Calculated properties

Within SevenNet-l3i5 (machine-learned potential), HfWO5 [Pmn2_1, no. 31] is found to have a volume per atom of 14.7 Å³/atom.
perovskite NaMgF3 [Pnma, no. 62] was studied in PET-OMat-S+D3(BJ) (machine-learned potential), where its volume per atom equals 11.4 Å³/atom. Measurements on it find a volume of 11.25 Å³/atom (250 K, diffraction).
Within GGA-PBEsol, ordered GaP0.4As0.6 [Cm, no. 8] (under uniaxial strain of +3% in the [100] direction) is found to have a volume per atom of 22.0 Å³/atom.
Within GGA-PBE, beta-quartz SiO2 ((0001) plane strained biaxially by -1.2%) is found to have a volume per atom of 13.9 Å³/atom. When unstrained SiO2 (P6222) is measured, the volume is 13.23 Å³/atom (diffraction).
Within PET-OMat-S (machine-learned potential), Cs2Pb2Br5I [Cmmm] (+1.6% biaxial strain in the (010) plane) is found to have a volume per atom of 46.1 Å³/atom.
ordered Ga0.5Al0.5Sb [P3m1, no. 156] was studied in GGA-PBEsol, where its volume per atom equals 28.9 Å³/atom.
YPb2BiO6 [Fm-3m, no. 225] was studied in SevenNet-l3i5 (machine-learned potential), where its volume per atom equals 16.0 Å³/atom.
Cu2SnS3 [Cm, no. 8] (chemically ordered, Cm) was studied in PET-OMAD-S (machine-learned potential), where its volume per atom equals 19.6 Å³/atom. When Cu2SnS3 (Cc) is measured, the volume is 20.11 Å³/atom (diffraction).